First-principles data

formula, space group, case, experiment, theory, computed energy band gap [eV]
tetragonal lanthanum dicarbide, -, external pressure of 12 GPa, "LaC2 (I4/mmm) at ambient pressure: band gap 0 eV (a metal, no gap)", DFT (r2SCAN), 0.0
CsAu3Te2, "P-3m1, no. 164", lattice parameters set to CsAu3Se2 values, -, HSE06@PBE, 1.9
boron nitride (BN), "Fmm2, no. 42", -1.5% biaxial strain parallel to (010), "unstrained BN (hexagonal, P63/mmc): band gap 5.8 eV (298 K)", HSE06@PBE, 4.7
Ga2AlN3, I-4m2, on the lattice of In2AlN3, "Ga2AlN3 (alloy, P63mc): band gap 4.09 eV (film, photoluminescence peak)", HSE06@PBE, 2.1